Computed values

With vdW-DF3-opt2, we obtain for Ge1 O2 Sn1 (space group Pc) an average volume per atom of 17.8 A^3/atom.

Calculations on BaAg4S3 (space group R-3m) with r²SCAN+rVV10 yield an average volume per atom of 22.1 A^3/atom.

Calculations on Nb2 Tc1 W1 (space group Fm3̄m) with r²SCAN+rVV10 yield an average volume per atom of 16.3 A^3/atom.

Calculations on Cs1 Mg1 Se3 Y1 (space group Cmcm) with DFT-r2SCAN yield an average volume per atom of 31.8 A^3/atom.

Calculations on Ac1 Li1 Te2 (space group R3̄m) with r²SCAN+rVV10 yield an average volume per atom of 33.7 A^3/atom.

With DFT-r2SCAN, we obtain for Au1 Ca2 Si1 (space group Amm2) an average volume per atom of 25.4 A^3/atom.

With r²SCAN+rVV10, we obtain for CsSn2Br5 (space group I4/mcm) an average volume per atom of 33.8 A^3/atom. Measurements on it find a volume of 34.36 Å³/atom (diffraction).

Calculations on Cs1 Hg1 (space group R3̄m) with r²SCAN+rVV10 yield an average volume per atom of 54.8 A^3/atom.

With DFT-r2SCAN, we obtain for Ba1 Bi1 Cu1 (space group P6₃/mmc) an average volume per atom of 30.9 A^3/atom. When Ba1 Bi1 Cu1 (P63/mmc) is measured, the volume is 30.43 Å³/atom (diffraction).

With DFT-r2SCAN, we obtain for B2 Ir2 Sm1 (space group Fddd) an average volume per atom of 14.8 A^3/atom.

With HSE06+D3, we obtain for Al1 Ga1 N2 (space group R3m) an average volume per atom of 10.6 A^3/atom.

Calculations on Ag2 Cu1 In3 Y3 (space group P6̄2m) with DFT-r2SCAN yield an average volume per atom of 22.4 A^3/atom.

With DFT-r2SCAN, we obtain for WC-type TaN an average volume per atom of 10.8 A^3/atom. In experiments on it, the volume is 10.78 Å³/atom (diffraction).

With DFT-PBE, we obtain for Pb4 Pt1 (space group P4/nbm) an average volume per atom of 28.5 A^3/atom. When it is measured, the volume is 26.55 Å³/atom (diffraction).

Calculations on β-SO₃ with DFT-r2SCAN yield an average volume per atom of 13.9 A^3/atom. In the lab, it shows a volume of 13.78 Å³/atom (diffraction).

Calculations on Ir1 Re1 (space group Pmma) with DFT-r2SCAN yield an average volume per atom of 14.3 A^3/atom.

With HSE06+D3, we obtain for B1 N1 (space group P6̄m2) an average volume per atom of 8.8 A^3/atom. Measurements on B1 N1 (F-43m) find a volume of 5.91 Å³/atom (diffraction).

Calculations on YbPt2Pb (space group Pmma) with r²SCAN+rVV10 yield an average volume per atom of 21.4 A^3/atom.

Calculations on As1 F6 Tl1 (space group R3̄) with DFT-r2SCAN yield an average volume per atom of 15.2 A^3/atom.

Calculations on CuP4Se3Cl (space group P21/c) with r²SCAN+rVV10 yield an average volume per atom of 24.0 A^3/atom.

Calculations on O16 Rh3 Sc1 V4 (space group C2/m) with DFT-r2SCAN yield an average volume per atom of 12.2 A^3/atom.

Calculations on Ca1 Li1 (space group Pm3̄m) with DFT-r2SCAN yield an average volume per atom of 32.1 A^3/atom.

Calculations on Zn2P2S6 (space group C2/m) with r²SCAN+rVV10 yield an average volume per atom of 19.8 A^3/atom.

With DFT-r2SCAN, we obtain for powellite (CaMoO₄) an average volume per atom of 12.9 A^3/atom. In the lab, it shows a volume of 12.98 Å³/atom (diffraction).